Simulation summary

Al₂GeSiO₇ (Cm), F substitutional on O (site 5 of 5), 14.3% F by mBJ => total spin magnetic moment of the cell 1 Bohr magnetons
GaAl6 (C2/m), neutral Ga-on-Al antisite (next to 10 Al and 2 Ga), 35-atom cell, Al-rich by PBEsol => formation energy 0.0 eV
L12 In₃Sc by PET-OMat-S (machine-learned potential) => atomic volume 24 A^3/atom [observed: volume 22.18 Å³/atom (diffraction)]
SnF₄ (I4/mmm), two-dimensional (2D) nanosheet, 2 layers by LDA => energy of cleavage 0.5 J/m²
Mo (Im-3m), (001) surface, 7.9 Å film by PBE => E_surf 3.3 J/m² [observed: Mo (Im-3m): mean surface energy 2.6 J/m²]
monoclinic HfO2 (P21/c), (010) surface, 10.3 Å film by r²SCAN => mean nearest-neighbour (NN) spacing 2.019 angstrom, distance between the top and bottom atomic planes of the slab 9.306 angstrom, smallest interatomic separation 1.904 angstrom
12R-PbI₂ (R3̄m), two-dimensional (2D) nanosheet, 3 layers by PBE+D3(BJ) => mean nearest-neighbour (NN) spacing 3.239 angstrom, height difference Δz between the highest and lowest atoms 17.88 angstrom, mean interlayer spacing ⟨d⟩ 7.031 angstrom
NaLi6Sc (R-3m), (10-10) surface, 5.8 Å film by RPBE => work function Φ 2.1 eV
ordered Sn₀.₁₂₅Ge₀.₂₅Si₀.₆₂₅ (P3m1), Al substitutional on Ge (next to 1 Ge and 3 Si), 1 in 8 by r²SCAN => length of lattice vector a 3.958 angstrom, lattice constant c 13.20 angstrom, doped-site bond distance d_avg, averaged over the 4 nearest neighbours 2.420 angstrom, ΔV_atom/V_atom 0.292 %
PbSiC2 (P3m1), N substituting for C (next to 1 Si), 6.25% N by PBE => theoretical energy of the lowest unoccupied state relative to the highest occupied state 0.000 eV
zinc blende GaSb (F4̄3m), neutral Ga vacancy, 32-atom cell by PBE (remark: doubtful) => total spin magnetic moment of the cell 0.036 Bohr magnetons, largest local magnetic moment (spin contribution) 0.001 Bohr magnetons
NbTa₂C₃ (P3̄m1), neutral Nb vacancy, 24-atom cell by PBE => near-Fermi-level density of states (DOS, window half-width ≈ 0.4 eV) 0.272 states/eV per atom